Computed values

silver tantalate (AgTaO<sub>3</sub>) (space group P-1, #2) was studied in r2SCAN, where its energy above the convex hull of competing phases equals 47 meV/atom. lithium barium lutetium fluoride (LiBaLuF<sub>6</sub>) (space group P312, #149) was studied in r2SCAN, where its magnetic moment equals 0.00 μB/atom. Within PBEsol, GaSn<sub>7</sub> intermetallic (space group P-43m, #215) is found to have a PBEsol orientation-averaged coefficient of linear thermal expansion α at 300 K in the full quasiharmonic approximation of 6.0 ×10⁻⁶ K⁻¹ and a PBEsol thermal expansion mode cancellation ratio −α<sub>neg</sub>/α<sub>pos</sub> at 300 K of 41 %. Within r2SCAN+rVV10, sodium magnesium phosphate (NaMgPO<sub>4</sub>) (space group P2<sub>1</sub>/c, #14) is found to have a volume of 13.6 Å³ per atom. Measurements on NaMgPO4 (P212121) find a volume of 10.93 Å³/atom (diffraction). FeNiAs (space group P-62m) was studied in r2SCAN, where its root mean square Fermi velocity equals 2.52 10⁵ m/s. PmTaO4 (space group C2/c) was studied in r2SCAN, where its heat of formation equals -3.51 eV per atom. indium monofluoride (InF) (space group Cmcm, #63) was studied in HSE06, where its computed energy gap equals 1.00 eV. Within G0W0 with spin-orbit coupling, sodium bismuth sulfide (NaBiS<sub>2</sub>) (space group C2/c, #15) is found to have a computed energy gap of 0.92 eV. In experiments on NaBiS2 (alloy, Fm-3m), the band gap is 1.4 eV (nanostructure, optical absorption). Within r2SCAN, Li<sub>2</sub>O<sub>6</sub>TeZr (space group R3, #146) is found to have a heat of formation of -2.30 eV per atom. CsH<sub>5</sub>HfO<sub>5</sub> (space group P-1, #2) was studied in r2SCAN, where its crystallographic density D<sub>x</sub> equals 4.58 g/cm^3, its energy above the convex hull of competing phases equals 35 meV/atom and its cohesive energy E<sub>c</sub> equals 4.58 eV per atom. Within r2SCAN, MoAgZn<sub>6</sub> intermetallic (space group Fm-3m, #225) is found to have a volume of 14.5 Å³ per atom. BaSnI (space group R-3m) was studied in r2SCAN+rVV10, where its heat of formation equals -1.33 eV per atom. Within r2SCAN, vasilite (Pd<sub>16</sub>S<sub>7</sub>) is found to have a heat of formation of -0.16 eV per atom. Experimentally, it has a formation enthalpy of -579 kJ/mol, or -0.261 eV per atom (give or take 0.016, at 298 K, by high-temperature mixing calorimetry). Within HSE06, rubidium beryllium oxide (Rb<sub>2</sub>Be<sub>2</sub>O<sub>3</sub>) (space group C2/c, #15) is found to have a computed minimum direct energy gap of 4.62 eV. Within r2SCAN+rVV10, Cs2SnGeI6 (space group Cm) is found to have a computed energy gap of 0.38 eV. Experimentally, Cs2SnGeI6 (alloy, R3m) has a band gap of 1.5 eV (film, optical absorption). Within r2SCAN, AlB2-type yttrium disilicide is found to have a heat of formation of -0.55 eV per atom.